Computed values

1. lithium tantalum oxide (LiTaO2) [P63/mmc]: PBEsol lowest optical phonon at the zone centre (negative if imaginary) 53.83 cm⁻¹, mean electronic relative permittivity 7.718, long-wavelength refractive index (mean over directions) 2.778
2. intermetallic BaPt3Cu2 [P6/mmm], ε_[0001] = -1.2%, uniaxial: r2SCAN mean transverse strain 0.393 %
3. L21 GaMnNi2: WC net magnetic moment 0.99 μB/atom; vs measured: saturation moment per atom = 1.05 μB
4. lead telluride (Pb2Te5) [C2/m]: PBEsol formation energy -0.08 eV/atom
5. C10H4N2S2 [P21/c], +3% biaxial strain in the (010) plane: r2SCAN+D3(BJ) lattice constant a 3.935 Å, lattice constant b 9.507 Å, lattice constant c 12.14 Å, density 1.583 g/cm³, mean distance to the nearest neighbour 1.238 Å, shortest distance from S to its first shell of neighbours 1.707 Å; vs measured: C10H4N2S2 (P21/c): a = 3.908, b = 9.883, c = 12.009 Å (single crystal, 293 K, single-crystal X-ray diffraction, on the paper's own axes)
6. gallium zirconium oxide (Ga2ZrO5) [Cmcm]: HSE06 calculated smallest direct gap 5.315 eV, median energy of the optical transitions 10.64 eV
7. intermetallic Co4FePtNi12 [P-1], ε_[100] = -2%, uniaxial: MACE-MPA-0 (machine-learned potential) volume 11.2 Å³/atom
8. ZrYSbO6 [P-31m]: HSE06 volume 13.4 Å³/atom
9. barium niobium oxide (Ba2Nb5O9) [P4/mmm], (100) biaxial strain, ε = +0.75%: SevenNet-l3i5 (machine-learned potential) energy relative to the unstrained cell 1.687 meV/atom, mean in-plane stress, positive in tension 2.551 GPa
10. CdSnMg2Te4 [I-4]: PBE0 calculated band gap 2.02 eV
11. magnesium cadmium mercury telluride (Mg2CdHgTe4) [I-4], biaxially strained by +3% in the (001) plane, cell otherwise fixed: HSE06 calculated smallest direct gap 1.647 eV, hole mass (harmonic mean over directions) 0.329 m_e, energy relative to the unstrained cell 14.58 meV/atom, mean in-plane stress, positive in tension 2.175 GPa
12. zirconium iridium cobalt silicide (Zr2IrCo3Si4) [P-4m2]: SG4 volume 13.7 Å³/atom
13. scandium vanadium tantalum oxide (ScVTa2O8) [P2], (001) biaxial strain, ε = +3%: WC density of states within about 0.4 eV of the Fermi level 0.305 states/eV per atom, spin polarisation near the Fermi level 100 %, largest spin moment on one atom 1.831 μB
14. Cr2Zr2CN3 [Imm2], alternating spin-up and spin-down (001) planes: vdW-DF-C09 net magnetic moment 0.00 μB/atom
15. Al6N5P [R3]: PET-OMAD-S (machine-learned potential) elastic constant C44 79.82 GPa, Poisson's ratio (Hill average) 0.268, Vickers hardness (empirical estimate) 13.59 GPa, longitudinal speed of sound in a polycrystal 9.595 km/s, transverse speed of sound in a polycrystal 5.403 km/s, elastic Debye temperature 786.1 K
16. inverse Heusler CoMn2Ge: r2SCAN (remark: doubtful: the run may have ended in a false, metastable or unconverged electronic or spin state) net magnetic moment 2.23 μB/atom; vs measured: saturation moment per atom = 0.7475 μB (polycrystal, 5 K, SQUID)
17. intermetallic Ni3In4Sn [P4mm], under uniaxial strain of +2.25% in the [110] direction, other dimensions fixed: PBEsol (remark: doubtful) density of states within about 0.2 eV of the Fermi level 0.484 states/eV per atom
18. VHfSe2Te2 [P-3m1]: LDA calculated band gap 0.00 eV
19. platinum indium germanide (Pt5InGe) [P4/mmm], (001) biaxial strain, ε = +1.5%: PBEsol density of states within about 0.2 eV of the Fermi level 0.548 states/eV per atom, energy relative to the unstrained cell 6.034 meV/atom, mean in-plane stress, positive in tension 3.838 GPa
20. magnesium tungsten oxide (MgW2O6) [P-31m]: PBEsol volume 11.1 Å³/atom
21. tantalum indium fluoride (TaInF3) [Pm-3m]: r2SCAN+rVV10 (remark: doubtful: a missing or small moment may come from starting with too little spin, or none) density of states within about 0.4 eV of the Fermi level 1.073 states/eV per atom
22. intermetallic Fe3Pt12Cu [P4/mmm]: LDA (remark: not the ground state) density of states within about 0.4 eV of the Fermi level 1.014 states/eV per atom, spin polarisation near the Fermi level -28.64 %, largest spin moment on one atom 3.221 μB
23. Ta [Pm-3n]: r2SCAN density 16.19 g/cm³, mean distance to the nearest neighbour 2.726 Å, lattice constant a 5.295 Å, mean distance from the Ta site to its first shell of neighbours 3.051 Å; vs measured: a = 5.281 Å (A15 (beta-W type), 85 K, powder X-ray diffraction); Ta (cubic, Im-3m): density = 16.6 g/cm³
24. CdAg2SiSe2Te2 [Fmm2], (001) biaxial strain, ε = +2%: HSE06 calculated band gap 0.89 eV